First-principles data

K<sub>3</sub>AgSn<sub>3</sub>Se<sub>8</sub> [P4/nbm] / r2SCAN+rVV10 / V<sub>zz</sub> at the Ag nucleus: -0.87 ×10²¹ V/m² / electric field gradient asymmetry η at the silver nucleus: 0.00
SiO2 [C2221] / r2SCAN / bulk modulus divided by modulus of rigidity: 0.74 / longitudinal sound velocity: 5.07 km s⁻¹ / shear wave velocity: 3.53 km s⁻¹ / mean sound velocity v<sub>m</sub>: 3.83 km s⁻¹ / Debye temp.: 464 K / minimum lattice contribution to the thermal conductivity: 1.1 W/m-K; vs observed: SiO2 (C2/c): mean speed of sound 5.042 km/s (measured elastic constants); SiO2 (amorphous, fused quartz): longitudinal speed of sound 5970 m/s (ultrasound); SiO2 (amorphous, vitreous silica): transverse speed of sound 3750 m/s, or 3.75 km/s (ultrasonics); SiO2 (low quartz, P3121): Debye temperature 574 K (from elastic constants, from averaged shear and compressional velocities)
hexagonal AuCa2Sn2Zn [P-6m2, #187] / r2SCAN / product of resistivity and electron mean free path along the least favourable axis: 23.9 ×10⁻¹⁶ Ω m²
YbLuRh4 [F-43m] / r2SCAN / Yb 5d contribution to N(E<sub>F</sub>) in states per eV per Yb atom: 0.17 / Yb 4f contribution to N(E<sub>F</sub>) in states per eV per Yb atom: 5.10 / Lu 5d contribution to N(E<sub>F</sub>) in states per eV per Lu atom: 0.20 / Lu 4f contribution to N(E<sub>F</sub>) in states per eV per Lu atom: 0.002 / Rh 4d contribution to N(E<sub>F</sub>) in states per eV per Rh atom: 0.68
C<sub>12</sub>H<sub>14</sub>N<sub>4</sub> [P-1] / r2SCAN+rVV10 / electron effective mass m<sub>e</sub>* at 29° to [111]: 0.98 m0 / electron effective mass m<sub>e</sub>* at 24° to [1−10]: 2.7 m0 / electron effective mass m<sub>e</sub>* at 16° to [10−1]: 4.9 m0
NbAl [P4/mmm] / r2SCAN / E<sub>f</sub>: -0.35 eV atom⁻¹
Ti<sub>3</sub>Fe<sub>5</sub>B<sub>2</sub> [P4/mbm] / r2SCAN / D(E<sub>F</sub>): 0.49 per eV per atom
CoMoPoO6 [P21212] / r2SCAN+U+rVV10 / m<sub>e</sub>*: 1.60 m0
Fr<sub>2</sub>NbIBr<sub>5</sub> [I4mm] / HSE06 / largest absolute integrated magnetization in any Nb atomic sphere: 0.70 μ_B
Fe2Ni9Pd [P4/mmm] / r2SCAN / μ_Fe: 3.15 μ_B / μ_Pd: 0.20 μ_B
Li<sub>3</sub>Tl<sub>3</sub>MnCl<sub>8</sub> [R-3m] / r2SCAN+U+rVV10 / E(VB) − E(VB−1) in the spin channel of the valence-band maximum: 0.00 eV
Li<sub>4</sub>CuMn<sub>3</sub>(PO<sub>4</sub>)<sub>4</sub> [Pm] / r2SCAN+U / mean Li Bader volume: 3.2 Å3 / mean Cu Bader volume: 9.8 Å3 / mean Mn Bader volume: 10.3 Å3 / mean P Bader volume: 2.8 Å3 / mean O Bader volume: 14.5 Å3
VPd<sub>3</sub> [P6<sub>3</sub>/mmc] / r2SCAN / reflectance at 450 nm: 61 % / reflectance at 550 nm: 63 % / reflectance at 633 nm: 63 % / reflectance at 650 nm: 63 %
C<sub>18</sub>H<sub>14</sub>N<sub>2</sub>S<sub>4</sub> [P2<sub>1</sub>/c] / r2SCAN+rVV10 / electron occupation of the 2p subshell per carbon atom: 2.7 / occupied C 2p band center relative to the valence band maximum: -5.80 eV / electron occupation of the 1s subshell per hydrogen atom: 0.6 / occupied H 1s band center relative to the valence band maximum: -6.27 eV / electron occupation of the 2p subshell per nitrogen atom: 3.0 / occupied N 2p band center relative to the valence band maximum: -6.35 eV
C28H40NiO2P2 [P-1] / r2SCAN+rVV10 / dE_g/dP: 43.9 meV/GPa / calculated volumetric deformation potential of the energy gap: -0.41 eV / calculated rate of change of the minimum vertical gap with the natural logarithm of volume: -0.38 eV / bulk modulus B: 9.3 GPa
Ca<sub>8</sub>SnGe<sub>2</sub> [C2/m] / r2SCAN / calculated bandgap energy: 0.00 eV
Cs<sub>2</sub>NiVS<sub>4</sub> [C2/c] / r2SCAN+rVV10 shifted to the HSE06 gap / static index of refraction (electronic only): 2.22 / electronic part of the relative permittivity (ε<sub>el</sub>): 4.94 / 589 nm refractive index: 2.51 / long-wavelength birefringence: 0.397 / optical anisotropy Δn (589 nm): 0.478 / absorption threshold for vertical transitions at α = 1 μm⁻¹: 2.12 eV
Cs<sub>2</sub>HgF [C2/m] / r2SCAN+rVV10 / density of states at the Fermi level with spin-orbit coupling: 0.46 per eV per atom
La<sub>3</sub>GeS<sub>6</sub> [Cmc2<sub>1</sub>] / HSE06 / calculated bandgap energy: 0.59 eV
Sr<sub>3</sub>Zn<sub>2</sub>Al<sub>9</sub> [Immm] / r2SCAN / D(E<sub>F</sub>): 0.34 per eV per atom
SmTb<sub>2</sub>YN<sub>4</sub> [P2/m] / r2SCAN shifted to the HSE06 gap (remark: 4f levels left out) / calculated E<sub>onset</sub> − E<sub>g</sub>: 0.19 eV / absorption threshold for vertical transitions at α = 10 μm⁻¹: 1.22 eV / optical absorption coefficient for vertical transitions at a wavelength of 589 nm: 22 per μm / ideal solar cell efficiency for a 0.5 μm thick absorber with direct absorption only: 24.0 %
Mg<sub>3</sub>In<sub>6</sub>Ga<sub>2</sub> [I4/mmm] / r2SCAN / electron occupation of the 5s subshell per indium atom: 1.2 / centre of gravity of the occupied In 5s states with respect to the Fermi energy: -5.35 eV / electron occupation of the 5p subshell per indium atom: 2.2 / centre of gravity of the occupied In 5p states with respect to the Fermi energy: -3.27 eV / electron occupation of the 4s subshell per gallium atom: 1.2 / centre of gravity of the occupied Ga 4s states with respect to the Fermi energy: -6.40 eV
HfP<sub>2</sub>S<sub>6</sub> [P4<sub>2</sub>/m] / r2SCAN / E<sub>f</sub>: -0.78 eV atom⁻¹
Sr2NbMoO6 [C2/m] / HSE06 / calculated smallest valence-to-conduction band separation at the same k-point: 1.85 eV
Y<sub>3</sub>Co [Pnma] / r2SCAN / D(E<sub>F</sub>): 0.98 per eV per atom
Sc<sub>2</sub>MgIn [Cmcm] / r2SCAN / G: 34.5 GPa / tensile modulus: 87.7 GPa / Poisson ratio: 0.27 / D<sub>calc</sub>: 4.24 g/cm³ / bulk modulus B: 63.4 GPa / A^U: 2.5
Li<sub>4</sub>Ba<sub>3</sub>As<sub>4</sub> [Immm] / HSE06 / calculated bandgap energy: 0.53 eV
PdZr3S6 [R-3] / r2SCAN / opaque-surface solar absorptance α<sub>sol</sub>: 64 % / light transmittance τ<sub>v</sub> of a 10 nm layer: 53 % / spectral width of the indefinite-permittivity range: 0.00 eV / mean imaginary part of the interband dielectric function from 800 to 2500 nm: 14
Sc<sub>2</sub>Pd<sub>3</sub>Si [P6<sub>3</sub>/mmc] / r2SCAN / first-neighbor distance r(Pd–Si): 2.52 Å / first-neighbor distance r(Sc–Pd): 2.87 Å
MnTa<sub>2</sub>Se<sub>5</sub> [Cmcm] / r2SCAN+rVV10 / net spin moment: 0.39 μB/atom
TlVSbCl6 [P312] / r2SCAN+U+rVV10 / hole effective mass in the ab plane: 23 m0 / c-axis hole effective mass: 12 m0
BaAg<sub>6</sub>As<sub>2</sub> [P4/mmm] / r2SCAN / bulk modulus B: 62 GPa